Crystal & Symmetry & Case & Functional & Remark & Result & experiment \\
\hline
TiWMoC$_2$ & R3m, rhombohedral & - & PET-OMat-S (machine-learned potential) & without LO-TO splitting & highest zone-center phonon frequency 635 cm⁻¹ & - \\
tetradymite-type Sb$_2$SeTe$_2$ & - & +0.75% uniaxial strain along [11-20] & PBE+D3(BJ) & without LO-TO splitting & highest zone-center phonon frequency 178 cm⁻¹ & unstrained Sb2SeTe2 (rhombohedral tetradymite-type, R-3m): highest zone-centre phonon = 168 cm⁻¹ (300 K, polarised micro-Raman) \\
NaSrHg$_2$ & Fm$\bar{3}$m, cubic & - & r2SCAN & - & volume 28.4 Å³ per atom & - \\
K$_2$PbGeO$_4$ & C2, monoclinic & - & PBE0@PBE & - & computed smallest direct gap 5.008 eV & - \\
WGeO$_4$ & P2/c, monoclinic & - & HSE06@PBE & - & computed band gap 3.24 eV & - \\
Ba$_2$Cu$_3$O$_4$Cl$_2$ & I4/mmm, tetragonal & +0.75% shear strain between [001] and [100] & PBEsol & - & density of states within about 0.4 eV of the Fermi level 0.294 states/eV per atom; energy relative to the unstrained cell -0.017 meV/atom; shear stress 0.107 GPa & - \\
HfZrMo2N4 & Pmm2 & +2% biaxial strain in the (001) plane, other dimensions held & SevenNet-0 (machine-learned potential) & - & energy relative to the unstrained cell 17.30 meV/atom; mean in-plane stress, positive in tension 11.84 GPa & - \\
ordered Hf$_{0.5}$Zr$_{0.5}$VS$_4$ & P2/m, monoclinic & no spin & PBE+D3(BJ) & - & lattice constant a 5.889 Å; lattice constant b 3.377 Å; lattice constant c 11.19 Å; density 4.687 g/cm³; mean distance to the nearest neighbour 2.404 Å & - \\
anti-CdCl2-type Cs$_2$O & R$\bar{3}$m, rhombohedral & +1.2% biaxial strain in the (0001) plane & r2SCAN & - & computed smallest direct gap 1.878 eV & unstrained Cs2O (R-3m): smallest direct gap = 2.2 eV (powder, 4.2 K, optical absorption) \\
In$_2$NP & P$\bar{6}$m2, hexagonal & - & PBEsol & doubtful: it includes the strain energy of another functional's geometry & formation energy 0.61 eV per atom & - \\
NbWS$_2$Se$_2$ & - & sheet, +1.5% biaxial strain in its plane & revPBE & - & computed band gap 0.00 eV & - \\
Pb2TiNbO6 & P4/mmm & - & revTPSS & doubtful: it includes the strain energy of another functional's geometry & formation energy -2.14 eV per atom & - \\
monoclinic ZrO$_2$ & P2$_1$/c, monoclinic & - & MACE-MPA-0+D3(BJ) (machine-learned potential) & - & volume 12.1 Å³ per atom & volume = 11.72 Å³/atom (diffraction) \\
YGaO3 & R32 & - & PBE & - & bulk modulus 159 GPa & - \\
InGaO$_3$ & R$\bar{3}$, rhombohedral & +2.4% biaxial strain in the (0001) plane & PBE & - & strain normal to the (0001) plane -1.889 % & - \\
SiCO4 & C2 & - & PBE0@PBE & - & computed band gap 7.76 eV & - \\
CaCdGeP$_2$ & P6$_3$mc, hexagonal & +2% uniaxial strain along [11-20] & SevenNet-l3i5 (machine-learned potential) & without LO-TO splitting & highest zone-center phonon frequency 264 cm⁻¹ & - \\
Cu$_2$NiSn & Amm2, orthorhombic & +2.25% uniaxial strain along [100], other dimensions held & PET-OMAD-S (machine-learned potential) & - & energy relative to the unstrained cell 4.370 meV/atom; uniaxial stress, positive in tension 4.492 GPa & - \\
Pb$_2$TaSnO$_6$ & Fm$\bar{3}$m, cubic & - & MACE-MPA-0 (machine-learned potential) & without LO-TO splitting & highest zone-center phonon frequency 534 cm⁻¹ & - \\
SrCuHfO$_4$ & I4mm, tetragonal & - & PBEsol & - & volume 12.1 Å³ per atom & - \\
Hg3SSeTe & P3m1 & - & PBEsol & - & elastic constant C44 12.06 GPa; Poisson's ratio (Hill average) 0.368; longitudinal speed of sound in a polycrystal 2.925 km/s; transverse speed of sound in a polycrystal 1.335 km/s; elastic Debye temperature 145.1 K & - \\
Sc$_2$PbHfO$_6$ & R$\bar{3}$, rhombohedral & at 3 GPa & PBEsol & - & volume 13.8 Å³ per atom & - \\
ordered GaP$_{0.4}$As$_{0.6}$ & Imm2, orthorhombic & - & r2SCAN & - & volume 21.7 Å³ per atom & - \\
ordered Mg$_{0.25}$Cd$_{0.5}$Zn$_{0.25}$S & R3m, rhombohedral & - & PBEsol & - & mean electron effective mass 0.16 electron masses & - \\
H$_2$TeO$_4$ & P2$_1$2$_1$2$_1$, orthorhombic & -0.75% biaxial strain in the (001) plane & PBE0@PBE & - & computed band gap 4.26 eV & - \\
In$_2$Ga$_2$N$_3$Sb & P3m1, trigonal & - & GFN1-xTB (tight binding) & without LO-TO splitting & highest zone-center phonon frequency 464 cm⁻¹ & - \\
ordered Zr$_{0.5}$Ti$_{0.5}$S$_2$ & P$\bar{4}$m2, tetragonal & - & PBEsol & - & density 3.933 g/cm³; mean distance to the nearest neighbour 2.472 Å; lattice constant a 4.271 Å; lattice constant c 6.188 Å; mean distance from the S site to its 2 nearest neighbours 2.472 Å & - \\
ordered HfSe$_{1.5}$Te$_{0.5}$ & P$\bar{3}$m1, trigonal & - & PBE+D3(BJ) & - & volume 25.2 Å³ per atom & - \\
Sc2MgO4 & R3m & at 10 GPa & PBEsol & - & lowest optical phonon at the zone centre (negative if imaginary) 109.5 cm⁻¹; mean electronic relative permittivity 4.164; long-wavelength refractive index (mean over directions) 2.041; birefringence (extraordinary less ordinary index) -0.053 & - \\
alpha-quartz SiO$_2$ & - & +1.6% biaxial strain in the (0001) plane & PBE & - & strain normal to the (0001) plane -0.329 % & - \\
Al$_2$GaP$_3$ & Imm2, orthorhombic & - & vdW-DF2 & - & volume 22.1 Å³ per atom & - \\
ThSi2 & P6/mmm & - & LDA & - & density of states within about 0.2 eV of the Fermi level 0.519 states/eV per atom; mean Fermi velocity 5.973 10⁵ m/s; energy relative to the I41/amd structure -8.14 meV/atom & - \\